DFT (PBEsol) gives Cu2HgSiS2Se2 (space group Fmm2) a theoretical lowest direct bandgap of 0.345 eV.

DFT (LDA) gives Mn2AlGe (space group I4mm) ([110] axis strained uniaxially by +2%) (remark: doubtful: the average over energy may be far from the value at the Fermi level itself, and can even change the other way) a density of states within about 0.2 eV of the Fermi energy of 0.635 states/eV per atom.

PET-OMAD-S (machine-learned potential) predicts that rock-salt ScP (space group Fm-3m) has a B0 of 101 GPa.

hybrid DFT (HSE06) predicts that Zn2OSe (space group I-42d) has an E_form of -1.10 eV/atom.

optB88-vdW predicts that Mn2CoSn (space group F-43m) (+2% biaxial strain in the (111) plane, other dimensions held) (remark: doubtful: the run may have ended in a false, metastable or unconverged electronic or spin state) has a spin polarization ratio near the Fermi energy of -59.78 % and a largest local magnetic moment (spin contribution) of 3.438 Bohr magnetons.

AM05 predicts that Al3BP4 (space group R3m) (remark: doubtful: it includes the strain energy of another functional's geometry) has an E_form of -0.30 eV/atom.

HSE12+SOC gives 1T-platinum ditelluride a theoretical Eg of 0.00 eV. As measured, PtTe2 (layered 1T, P-3m1) has a band gap of 0.5 eV (monolayer, scanning tunneling spectroscopy).

DFT (PBEsol) predicts that Ti2V (space group Cmcm) has a lowest zone-center optical phonon frequency (negative if imaginary) of 76.87 cm^-1.

rVV10 predicts that thallium(I) fluoride (TlF) (space group P4/nmm) (at 2 gigapascals) (remark: without LO-TO splitting) has an ω_max(Γ) of 213 cm^-1.

r2SCAN+SOC predicts that LuCuGe (space group P6_3/mmc) (in the LuCuSi lattice) has a density of states within about 0.2 eV of the Fermi energy of 0.326 states/eV per atom.

DFT (r2SCAN) predicts that PdTe2 (space group P-3m1) (remark: without LO-TO splitting) has an ω_max(Γ) of 179 cm^-1.

DFT (PBEsol) gives orthorhombic AgCNS (ε_biax = -3% in the (001) plane) a lowest zone-center optical phonon frequency (negative if imaginary) of 16.54 cm^-1, an average high-frequency dielectric constant of 4.222 and a directionally averaged long-wavelength refractive index of 2.055.

optB88-vdW predicts that ZnCdAt4 (space group P2/m) (remark: doubtful: it includes the strain energy of another functional's geometry) has an energy relative to the composition-weighted average of CdAt2 and ZnAt2 in their P-3m1 forms of 6.197 meV/atom.

DFT (PBEsol) predicts that GeSiO4 (space group Cmmm) (at 6 GPa) (remark: without LO-TO splitting) has an ω_max(Γ) of 908 cm^-1.

PBEsol+D3(BJ) gives Sr3S2Te (space group P-3m1) an average volume per atom of 28.4 Å3/atom.

DFT (r2SCAN) predicts that Na2AgAuTe2 (space group P-6m2) has a crystal density of 6.307 g/cm³, an average nearest-neighbor distance of 2.950 angstrom, an a-axis lattice constant of 4.702 angstrom, a c lattice constant of 8.334 angstrom and a mean bond length between the Na site and its 12 nearest neighbours of 3.422 angstrom.

MACE-MPA-0 (machine-learned potential) predicts that LiCa2PO (space group P4/mmm) has an E_form of -1.81 eV/atom.

DFT (r2SCAN) predicts that MgY3N (space group Pm-3m) (ε_biax = -3% in the (001) plane) has a crystal density of 4.537 g/cm³, an average nearest-neighbor distance of 2.588 angstrom, a d_min(Mg–first shell) of 3.347 angstrom, a maximum distance from Mg to its first-shell neighbors of 3.436 angstrom and a strain along the (001) plane normal of 2.107 %.

PET-OMAD-S (machine-learned potential) gives Ga2SSe2 (space group Cm) an E_form of -0.59 eV/atom.

optB86b-vdW gives Zr2Ga (space group I4/mmm) an average volume per atom of 19.7 Å3/atom. In the lab, Zr2Ga (I4/mcm) shows a volume of 20.39 Å³/atom (diffraction).

DFT (PBEsol) gives φ-AgIn2 (space group I4/mcm) a density of states within about 0.2 eV of the Fermi energy of 0.393 states/eV per atom.

SevenNet-0 (machine-learned potential) gives La6P4SeS (space group C2/m) a VRH shear modulus G of 29.89 GPa, a modulus of elasticity (Hill average) of 78.60 GPa, a highest Γ-point phonon frequency of the simulation cell of 270.0 cm^-1, an energy relative to the composition-weighted average of La3P2S and La3P2Se in their P-3m1 forms of 2.487 meV/atom, a Poisson's ratio (Voigt–Reuss–Hill average) of 0.315 and a longitudinal sound velocity vl (polycrystalline) of 4.545 km s⁻¹.

PET-MAD-S 1.6+D3(BJ) (machine-learned potential) gives PbZn3Se4 (space group R3m) (remark: without LO-TO splitting) an ω_max(Γ) of 220 cm^-1.

hybrid DFT (HSE06) gives Rb2Li2TeSe (space group Imma) an E_form of -1.24 eV/atom.